Simulation summary

MgScSn2 (P4/mmm) was studied in HSE06, where its bulk modulus equals 64 GPa.
RbInSe (Cmcm) was studied in PET-MAD-S 1.6 (machine-learned potential), where its energy of formation equals -0.97 eV per atom.
Y3Mg2Al (P4/mmm) (constrained to the Y3Ag2Al lattice) was studied in r2SCAN, where its resistivity at 300 K equals 77.2 μΩ cm.
CdIn2SiAsP3 (Cm) was studied in r²SCAN+rVV10, where its mean electron mass equals 0.12 electron masses.
Within r2SCAN, ordered In0.25Ga0.75Sb (P-43m) is found to have a lowest optical phonon at the zone centre (negative if imaginary) of 33.52 cm⁻¹, a mean lattice thermal conductivity at 300 K of 18.52 W/(m K) and a mean lattice thermal conductivity at 300 K with a single isotope of each element of 18.77 W/(m K).
CdHe2HfF6 (Fm-3m) was studied in LDA, where its energy of formation equals -2.67 eV per atom.
ordered In0.5Al0.5P (P-4m2) (under biaxial strain of +0.5% in the (110) plane) was studied in BEEF-vdW, where its volume equals 23.7 Å³ per atom.
Tl2SrPbBr6 (R3) was studied in r2SCAN, where its theoretical band gap equals 3.88 eV.
Within r2SCAN, MoP (P-6m2) (+3% biaxial strain in the (11-20) plane) is found to have a theoretical band gap of 0.00 eV. Experimentally, unstrained MoP (P-6m2) has a band gap of 0 eV (a metal, no gap).
Within MACE-MPA-0+D3(BJ) (machine-learned potential), Sr3CaS2O2 (Cmmm) is found to have a volume of 21.5 Å³ per atom.
CaAl2C2 (P-3m1) was studied in PBEsol, where its lowest optical phonon at the zone centre (negative if imaginary) equals 201.9 cm⁻¹, its mean lattice thermal conductivity at 300 K equals 27.17 W/(m K), its lattice thermal conductivity across the c axis at 300 K equals 31.63 W/(m K), its lattice thermal conductivity along the c axis at 300 K equals 18.24 W/(m K), its mean lattice thermal conductivity at 300 K with a single isotope of each element equals 27.90 W/(m K) and its mean electronic relative permittivity equals 9.123.
Within HSE06, Zr3V2NbN6 (P3m1) is found to have a density of states within about 0.4 eV of the Fermi level of 0.423 states/eV per atom.
Within r2SCAN, chalcopyrite-type zinc tin diphosphide (uniaxial strain ε = -1.5% along [110]) is found to have a lattice constant a of 5.609 Å, a lattice constant c of 11.40 Å, a density of 4.556 g/cm³, a mean distance to the nearest neighbour of 2.404 Å, a shortest distance from Zn to its first shell of neighbours of 2.367 Å and a longest distance from Zn to its first shell of neighbours of 2.377 Å. As measured, unstrained ZnSnP2 (I-42d) has a = 5.65, c = 11.3 Å. As measured, unstrained ZnSnP2 (chalcopyrite, I-42d) has a density of 4.527 g/cm³ (X-ray).
red zinc diphosphide (uniaxial strain ε = -2.25% along [001]) was studied in r2SCAN (remark: without LO-TO splitting), where its top optical phonon equals 486 cm⁻¹.
Within r2SCAN, Y2LuAlO6 (R-3) is found to have a mean electron mass of 0.58 electron masses.
Within PET-MAD-S 1.6 (machine-learned potential), In3NSb2 (I-4m2) is found to have a volume of 27.1 Å³ per atom.